Calculated properties

CaZnSi [P4/nmm]
functional: vdW-DF3-opt1
DOS within ~0.2 eV of EF: 0.181 states/eV per atom

HfRuIrSi2 [I-4m2]
functional: r²SCAN
C33: 389.7 GPa
C44: 81.80 GPa
ν (Hill average): 0.301
speed of sound (longitudinal, polycrystalline): 5.578 km/s
transverse acoustic velocity vT in polycrystalline form: 2.974 km/s
θD from the mean sound velocity: 398.4 K

2H-SnS2 [P-3m1], -0.8% uniaxial strain along [11-20]
functional: vdW-DF2
volume: 25.9 Å³ per atom

Cs3AuI2 [I4/mmm], fixed Rb3AuI2 cell
functional: r2SCAN+D3(BJ)
remark: without LO-TO splitting
highest-frequency Γ mode without LO–TO splitting: 102 1/cm

PtZnAg2 [P-6m2]
functional: GGA-PBEsol
E_f: -0.05 eV/atom

ScInAl2N4 [C2/m], (100) biaxial strain, ε = +0.8%
functional: PET-OMat-S (machine-learned potential)
volume: 10.5 Å³ per atom

InGaAlP3 [P3m1], +1.5% (0001) biaxial strain, out-of-plane dimension fixed
functional: GGA-PBEsol
E_strain: 5.448 meV/atom
⟨σ∥⟩ (tension positive): 2.650 GPa

C15 NbCo2, (001) biaxial strain, ε = +2%
functional: BLYP
DOS within ~0.2 eV of EF: 1.802 states/eV per atom
E_strain: 9.497 meV/atom
⟨σ∥⟩ (tension positive): 5.649 GPa

RuNiGe [P4/nmm]
functional: GGA-PBEsol
E_f: -0.14 eV/atom

Al3P2As [I-4m2]
functional: GGA-PBEsol
transverse acoustic velocity vT in polycrystalline form: 3.922 km/s
θD from the mean sound velocity: 469.3 K

α-rhombohedral B
functional: BLYP
volume: 7.7 Å³ per atom
observed: volume 7.32 Å³/atom (diffraction)

CsRbMg3SiAs4 [P2], [010]–[100] shear strain: +3%
functional: HSE
theoretical minimum direct band gap: 1.842 eV